Ag2ZnGa [Pmm2, No. 25]
functional: r2SCAN+rVV10, from the Fermi surface
average Drude plasma frequency: 7.94 eV

PdSbAs [P2_13, No. 198]
functional: linear response in r2SCAN
electron-phonon coupling constant: 0.25

Cs4LiSn8TeI3Cl16 [P1, No. 1]
functional: HSEsol
net magnetic moment μ: 0.00 μB/atom

LiY2Mg2AlB12 [Pmm2, No. 25]
functional: DFT (r2SCAN)
density ρ: 3.62 g cm⁻³
energy above the convex hull of competing phases: 36 meV/atom
cohesive energy (E_coh): 5.47 eV per atom
N(EF): 0.15 per eV per atom

PbHfO3 [R-3, No. 148]
functional: hybrid DFT (HSE06)
theoretical VBM–CBM gap: 3.94 eV
experiment: PbHfO3 (perovskite, Pbam): band gap = 3.4 eV (optical measurement)

HfSe [P-6m2, No. 187]
functional: Boltzmann transport in two models of scattering (r2SCAN's bands fitted to HSE06's, with spin-orbit coupling)
two-signed thermoelectric power at T = 300 K: 0.0 uV/K

SrPd2Ge [R-3m, No. 166]
functional: DFT (r2SCAN)
incompressibility: 71 GPa

CdAlGe3Si3AsS [R3m]
functional: Boltzmann equation in r2SCAN
remark: without scattering by electrons; metallic, and in good metals electrons carry most of the heat; the lattice part leaves out scattering by electrons, so may be too high
lattice thermal conductivity anisotropy ratio κ_max/κ_min at 300 K (BTE, r2SCAN): 3.49
lattice contribution to the thermal conductivity along the least conducting axis at 300 K, calculated by solving the BTE with the r²SCAN functional: 6.52 W m-1 K-1
lattice thermal conductivity (κxx + κyy + κzz)/3 at 300 K in r2SCAN: 17.3 W m-1 K-1